DFT results

* BiZnCl (Cmcm): DFT (LDA) (remark: without LO-TO splitting) highest phonon wavenumber at q = 0 (without LO–TO splitting) 237 cm-1
* Zn3Se2Te (P3m1): optPBE-vdW (remark: without LO-TO splitting) highest phonon wavenumber at q = 0 (without LO–TO splitting) 213 cm-1
* CuAu-type copper indium disulfide, biaxially strained by +1% in the (001) plane: BEEF-vdW (remark: without LO-TO splitting) highest phonon wavenumber at q = 0 (without LO–TO splitting) 278 cm-1 [experimental value: unstrained CuInS2 (I-42d): highest zone-centre phonon = 328 cm⁻¹ (infrared spectroscopy)]
* Ti2SnSSe5 (P3m1), on the lattice of Hf2SnSSe5: r2SCAN+D3(BJ) (remark: without LO-TO splitting) highest phonon wavenumber at q = 0 (without LO–TO splitting) 297 cm-1
* Cu3AsS4 (I-42m), +3% uniaxial strain along [100], other dimensions held: DFT-PBEsol (remark: without LO-TO splitting) highest phonon wavenumber at q = 0 (without LO–TO splitting) 311 cm-1
* Ge4C (C2/m): PET-OMat-S (machine-learned potential) (remark: without LO-TO splitting) highest phonon wavenumber at q = 0 (without LO–TO splitting) 619 cm-1
* Ag3Pt (Pm-3m), uniaxial strain ε = -1% along [001]: DFT-r2SCAN (remark: without LO-TO splitting) highest phonon wavenumber at q = 0 (without LO–TO splitting) 179 cm-1
* ordered In0.75Ga0.25P0.75Sb0.25 (R3m), uniaxial strain ε = -1.5% along [1-100]: PET-OMat-S (machine-learned potential) (remark: without LO-TO splitting) highest phonon wavenumber at q = 0 (without LO–TO splitting) 334 cm-1